## GaBP2(11-20) surface (space group P3m1, no. 156), 7.0 Å thick film
HSE06@PBE results
electron affinity: 3.88 eV

## zincblende InP(110) surface, 10.4 Å thick film
PBE results
electron affinity: 4.12 eV
experiment: electron affinity 4.4 eV ((110) face, derived from the photoelectric threshold)